DFT (PBEsol) predicts that Ir$_{3}$Te$_{4}$Se$_{4}$ [P$\bar{1}$] has a lattice parameter along the a axis of 6.098 Å, a unit-cell parameter b of 6.148 Å and a unit cell dimension c of 6.267 Å. DFT (PBE) predicts that Fe substituting for Co (site 2 of 2) in LiCo2O4 [P2/m] (12.5% Fe) has a lattice parameter along the a axis of 4.862 Å, a unit-cell parameter b of 2.831 Å, a unit cell dimension c of 5.161 Å, an average nearest-neighbor distance at the 6-coordinate dopant site of 1.880 Å and a relative change in volume per atom of 0.298 %. DFT (r2SCAN) predicts that germanium-IV has a lattice parameter along the a axis of 6.965 Å. In the lab, it shows a = 6.932 Å (BC8, 298 K, metastable, recovered from high pressure, powder X-ray diffraction). DFT (PBEsol) gives Sn$_{2}$Cr [P6$_{2}$22] a lattice parameter along the a axis of 5.236 Å, a unit cell dimension c of 7.421 Å, a D$_{calc}$ of 8.181 g/cm^3, a mean nearest-neighbour (NN) spacing of 2.888 Å and a min. internuclear distance of 2.888 Å. DFT-LDA predicts that Si replacing Sb (SiSb) (site 2 of 2) in AlGa$_{3}$As$_{2}$Sb$_{2}$ [P3m1] (substituted fraction x = 1/8) has a lattice parameter along the a axis of 4.082 Å, a unit cell dimension c of 13.57 Å, an average nearest-neighbor distance at the 4-coordinate dopant site of 2.372 Å and a relative change in volume per atom of -2.068 %. DFT (PBEsol) predicts that Ge$_{2}$Bi$_{2}$Te$_{5}$ [Cm] has a lattice parameter along the a axis of 13.53 Å, a unit-cell parameter b of 6.088 Å, a unit cell dimension c of 9.552 Å, a D$_{calc}$ of 7.110 g/cm^3, a mean nearest-neighbour (NN) spacing of 2.871 Å and a lattice parameter β (conventional cell) of 134.5 °. In the lab, Ge2Bi2Te5 (trigonal, P-3m1) shows a density of 7.17 g/cm³ (293 K, from X-ray cell). DFT (PBE) gives antifluorite disodium selenide a lattice parameter along the a axis of 6.837 Å, a D$_{calc}$ of 2.596 g/cm^3, a mean nearest-neighbour (NN) spacing of 2.961 Å and a min. internuclear distance of 2.961 Å. Measurements on Na2Se (Fm-3m) find a = 6.82 Å (CaF2 type) and a density of 2.625 g/cm³ (C1). DFT (PBEsol) predicts that AlGa$_{2}$SbAs$_{2}$ [P3m1] has a lattice parameter along the a axis of 4.114 Å, a unit cell dimension c of 10.10 Å, a D$_{calc}$ of 4.913 g/cm^3, a mean nearest-neighbour (NN) spacing of 2.481 Å and an average distance between Ga and its 4 nearest neighbours of 2.516 Å. DFT (PBEsol) predicts that InAg$_{3}$Au [Cm] has a lattice parameter along the a axis of 5.208 Å, a unit-cell parameter b of 2.937 Å, a unit cell dimension c of 11.82 Å, a D$_{calc}$ of 11.81 g/cm^3, a mean nearest-neighbour (NN) spacing of 2.867 Å and an average distance between Ag and its 12 nearest neighbours of 2.931 Å. DFT-LDA gives Cr$_{3}$Ti$_{3}$S [Cm] a lattice parameter along the a axis of 4.842 Å, a unit-cell parameter b of 7.631 Å, a unit cell dimension c of 4.991 Å, a D$_{calc}$ of 5.980 g/cm^3, a mean nearest-neighbour (NN) spacing of 2.275 Å and a lattice parameter β (conventional cell) of 92.86 °. DFT (PBEsol) gives Pb replacing Ga (PbGa) (site 4 of 8) in ordered GaAs$_{0.875}$Sb$_{0.125}$ [Cm] (substituted fraction x = 1/24) a lattice parameter along the a axis of 7.093 Å, a unit-cell parameter b of 4.094 Å, a unit cell dimension c of 26.72 Å, an average nearest-neighbor distance at the 4-coordinate dopant site of 2.721 Å and a relative change in volume per atom of 1.762 %. DFT (r2SCAN) predicts that Sb substituting for Pb in Sn2PbSi [P21/m] (1 in 8) has a lattice parameter along the a axis of 7.859 Å, a unit-cell parameter b of 4.485 Å, a unit cell dimension c of 7.849 Å, an average nearest-neighbor distance at the 4-coordinate dopant site of 2.836 Å and a relative change in volume per atom of 0.199 %. DFT (r2SCAN) predicts that a sheet of ZnI2 has a lattice parameter along the a axis of 4.176 Å and a thickness t measured between outermost atomic centres of 3.203 Å. DFT (PBEsol) gives AlInAsSb [P3m1] a lattice parameter along the a axis of 4.321 Å and a unit cell dimension c of 7.079 Å. DFT (PBEsol) gives ordered InGa0.5Al0.5O3 [R3, no. 146] a lattice parameter along the a axis of 5.228 Å and a unit cell dimension c of 13.74 Å. DFT (PBEsol) gives AlPt$_{5}$P [P4/mmm] a lattice parameter along the a axis of 3.901 Å and a unit cell dimension c of 6.793 Å. When it is measured, a = 3.898, c = 6.806 Å (tetragonal 1-5-1 layered structure, 300 K, synchrotron powder XRD). DFT (PBEsol) predicts that Sn replacing Sb (SnSb) in In$_{3}$PAsSb [Imm2] (substituted fraction x = 1/5) has a lattice parameter along the a axis of 4.324 Å, a unit-cell parameter b of 4.301 Å, a unit cell dimension c of 18.90 Å, an average nearest-neighbor distance at the 4-coordinate dopant site of 2.760 Å and a relative change in volume per atom of -0.034 %. DFT (PBE) predicts that Ga replacing Zn (GaZn) in Al$_{5}$Zn$_{2}$ [C2/m] (in-plane biaxial strain of +1.5%, (001) orientation (pseudocubic {311}), 1-in-10 substitution) has a lattice parameter along the a axis of 9.589 Å, a unit-cell parameter b of 2.925 Å, a unit cell dimension c of 8.319 Å, an average nearest-neighbor distance at the 12-coordinate dopant site of 2.882 Å and a relative change in volume per atom of 0.174 %. DFT (PBEsol) gives Se replacing P (SeP) in zinc blende boron monophosphide [F$\bar{4}$3m] (substituted fraction x = 1/27) a lattice parameter along the a axis of 4.530 Å, an average nearest-neighbor distance at the 4-coordinate dopant site of 2.065 Å and a relative change in volume per atom of 0.620 %. DFT (PBE) gives ordered Sc$_{0.8}$Al$_{0.2}$N [C2/m] a lattice parameter along the a axis of 10.39 Å, a unit-cell parameter b of 3.136 Å, a unit cell dimension c of 7.682 Å, a D$_{calc}$ of 4.207 g/cm^3, a mean nearest-neighbour (NN) spacing of 2.188 Å and a lattice parameter β (conventional cell) of 119.1 °. DFT (PBEsol) gives Li replacing Cu (LiCu) (site 1 of 3) in ordered Zr$_{0.5}$Ti$_{0.5}$Cu [Cm] (substituted fraction x = 1/12) a lattice parameter along the a axis of 6.116 Å, a unit-cell parameter b of 8.284 Å, a unit cell dimension c of 4.975 Å, an average nearest-neighbor distance at the 10-coordinate dopant site of 2.746 Å and a relative change in volume per atom of 0.467 %. DFT (PBEsol) predicts that SnTiPb$_{2}$O$_{6}$ [Amm2] has a lattice parameter along the a axis of 3.995 Å, a unit-cell parameter b of 7.966 Å and a unit cell dimension c of 8.237 Å. DFT (PBE) predicts that rock salt zirconium(IV) carbide has a lattice parameter along the a axis of 4.710 Å, a D$_{calc}$ of 6.561 g/cm^3, a mean nearest-neighbour (NN) spacing of 2.355 Å and a min. internuclear distance of 2.355 Å. Experimentally, it has a = 4.689 Å (NaCl type) and a density of 6.56 g/cm³ (cubic, theoretical density). DFT (r2SCAN) gives ScCu2N2Cl [P-6m2] a lattice parameter along the a axis of 3.196 Å and a unit cell dimension c of 8.724 Å. DFT (PBE) predicts that Cd substituting for Na in NaSrIn3P4 [P-43m] (1 in 4) has a lattice parameter along the a axis of 6.370 Å, an average nearest-neighbor distance at the 4-coordinate dopant site of 2.563 Å and a relative change in volume per atom of 1.251 %. DFT (PBE) predicts that a (110) film of SrAg2 (about 8 Å thick) has a lattice parameter along the a axis of 6.205 Å, a unit-cell parameter b of 6.205 Å, a mean nearest-neighbour (NN) spacing of 2.959 Å and a thickness t measured between outermost atomic centres of 7.439 Å. PBE+D3(BJ) gives BeSnS$_{2}$ [Cm] a lattice parameter along the a axis of 10.35 Å, a unit-cell parameter b of 3.576 Å, a unit cell dimension c of 4.524 Å, a D$_{calc}$ of 4.047 g/cm^3, a mean nearest-neighbour (NN) spacing of 2.198 Å and a lattice parameter β (conventional cell) of 110.0 °. DFT (PBE) gives Pb replacing In (PbIn) in indium monobismuthide [P4/nmm] (substituted fraction x = 1/16) a lattice parameter along the a axis of 5.006 Å, a unit cell dimension c of 5.004 Å, an average nearest-neighbor distance at the 8-coordinate dopant site of 3.405 Å and a relative change in volume per atom of 0.485 %. PBE+D3(BJ) predicts that GaInSSe [R3m] has a lattice parameter along the a axis of 3.801 Å and a unit cell dimension c of 24.07 Å. DFT (PBE) gives Au replacing Zn (AuZn) in ZnBeO$_{2}$ [I$\bar{4}$2d] (substituted fraction x = 1/10) a lattice parameter along the a axis of 4.350 Å, a unit cell dimension c of 7.960 Å, an average nearest-neighbor distance at the 4-coordinate dopant site of 2.194 Å and a relative change in volume per atom of 1.613 %. DFT (PBEsol) predicts that Si replacing Ga (SiGa) in fluorite-type Ga$_{2}$Pt (substituted fraction x = 1/16) has a lattice parameter along the a axis of 5.919 Å, an average nearest-neighbor distance at the 4-coordinate dopant site of 2.473 Å and a relative change in volume per atom of -0.538 %. PBE+D3(BJ) predicts that P substituting for O (next to 3 W) in WVO4 [P-6m2] (1 in 16) has a lattice parameter along the a axis of 2.818 Å, a unit cell dimension c of 9.916 Å, an average nearest-neighbor distance at the 3-coordinate dopant site of 2.399 Å and a relative change in volume per atom of 3.297 %.